1. MgZnSe2 (Pmc21): PET-MAD-S 1.6 (machine-learned potential) G_VRH 21.71 GPa, Young's modulus E in the Hill approximation 57.36 GPa, ν (Hill average) 0.321, longitudinal acoustic velocity (polycrystalline average) 4.435 km/s, speed of sound (shear waves, polycrystal) 2.276 km/s, θD from elastic constants 261.2 K
2. Y₄Zn₂Ge₂AsN₇ (P1, No. 1), pair arrangement: intermediate: HSE06 shortest As···As pair distance d_min 4.337 Å
3. Hf₂SnSSe₅ (Cm, No. 8): r²SCAN+D3(BJ) calculated direct gap Eg,dir 0.735 eV
4. In₆N₂PAs₃ (P1, No. 1): HSE06 calculated energy gap between occupied and unoccupied states 0.063 eV
5. SrCu₃O₄ (Cmmm, No. 65), neutral strontium-on-copper antisite (SrCu) (site 2 of 2), supercell of 32 atoms: PBEsol DOS within ~0.4 eV of EF 0.303 states/eV per atom, spin polarization around the Fermi energy 0.70 %, net spin magnetization integrated over the cell 0.981 μB, largest local magnetic moment (spin contribution) 0.433 μB
6. γ-Ba₄Ta₂O₉ (P6₃/m, No. 176), substitutional bromine impurity at the oxygen site (BrO) (4-fold site), 1 in every 18 substituted: HSEsol (remark: doubtful: differences from other cells or methods may come from unequal k-meshes, smearings or other settings) largest local magnetic moment (spin contribution) 0.290 μB
7. Rh₃BSn (I4/mcm, No. 140), substitutional antimony impurity at the tin site (SbSn), 1 in every 6 substituted: r²SCAN+SOC DOS within ~0.4 eV of EF 0.441 states/eV per atom
8. Ba₂SrV₂O₈ (R3̄m, No. 166), neutral oxygen self-interstitial (Oᵢ), 26-atom cell, chemical potentials of the pure elements: PBEsol formation energy 3.3 eV
9. Pt₉CuZn₂ (P4/mmm, No. 123): r2SCAN DOS within ~0.4 eV of EF 0.735 states/eV per atom
10. AgCuIn₂Bi₂(110) surface (F222, No. 22), 7.2 Å thin film: HSE06 workfunction 4.2 eV
11. ZrCoPt₂ (I4/mmm, No. 139): r²SCAN-L total magnetic moment per atom 0.4 μ_B/atom
12. BaGe7P12 (R-3): RS-DDH calculated largest spacing between adjacent energy levels near the Fermi level 1.537 eV, calculated energy gap between occupied and unoccupied states 1.537 eV; vs experiment: band gap 1.6 eV (powder, diffuse reflectance)
13. HfIrCoAl (I-4m2): AM05 calculated energy band gap 0.0 eV
14. Hf₃Se₄(001) surface (C2/m, No. 12), 11.8 Å thin film: PBEsol workfunction 4.7 eV
15. Zr₂V₃Ru (P6₃/mmc, No. 194): r2SCAN a-axis lattice constant 5.281 Å, lattice parameter c 8.184 Å
16. Sr₄Hf₃TiO₁₁ (Pm, No. 6): r2SCAN mean Ti–neighbor distance (5 nearest neighbors) 2.000 Å, mean Hf–neighbor distance (5 nearest neighbors) 2.061 Å